Calculated properties

## A-type Pr2O3 (P-3m1)
PBE0 results
volume per atom: 15.9 Å3/atom
observed: Pr2O3 (P321): volume = 15.40 Å³/atom (diffraction)

## Fe2P-type Pt2Ge (P-62m)
r2SCAN+rVV10 results
lattice parameter a: 6.704 Å
c: 3.535 Å
observed: a = 6.68, c = 3.53 Å (Fe2P type)

## InI (No. 63)
SCAN results
theoretical direct band gap: 1.75 eV

## B2 MgAg (Pm-3m)
r2SCAN+rVV10 results
compression modulus: 74 GPa
observed: bulk modulus = 65.5 GPa (beta', single crystal, 300 K, from single-crystal elastic constants)

## alpha-BeO
optB86b-vdW results
compression modulus: 214 GPa
observed: bulk modulus = 222.83 GPa (wurtzite, 298 K, isothermal, Hill average from single-crystal constants, ultrasonic pulse)

## cubic Laves phase Co$_{2}$Sc
GGA-PBEsol results
formation energy per atom: -0.37 eV atom⁻¹
observed: formation enthalpy = -97.5 kJ/mol (give or take 0.022, by direct synthesis calorimetry)

## chalcopyrite ZnSiP$_{2}$ (No. 122)
rev-vdW-DF2 results
shear modulus (isotropic average): 54.2 GPa
polycrystalline elastic modulus E: 135 GPa
aggregate Poisson's ratio: 0.242
stiffness matrix element C11: 137 GPa
stiffness matrix element C12: 59.3 GPa
stiffness matrix element C13: 63.8 GPa

## Sr(N3)2 (Fddd)
r2SCANh results
theoretical E$_{g}$: 4.88 eV

## Mg$_{10}$Si$_{3}$O$_{18}$H$_{4}$ (No. 34)
revTPSS results
compression modulus: 145 GPa
observed: Mg10Si3O18H4 (superhydrous phase B, Pnnm): bulk modulus = 132.2 GPa (300 K, Birch-Murnaghan fit, pressure derivative fixed at 5.8, in situ X-ray diffraction)

## InHg$_{7}$S$_{6}$Cl$_{5}$ (No. 2)
r2SCANh results
lattice parameter a: 7.484 Å
lattice parameter b: 10.659 Å
c: 13.905 Å
unit-cell parameter α: 109.58 degrees
interaxial angle β: 105.74 degrees
lattice angle γ: 93.12 degrees

## wurtzite ZnS
GGA-PBE results
theoretical E$_{g}$: 2.08 eV
observed: band gap = 3.91 eV (2H, 2 K, gap at Gamma)

## CuLa$_{3}$GeSe$_{7}$ (No. 173)
BLYP results
formation energy per atom: -1.43 eV atom⁻¹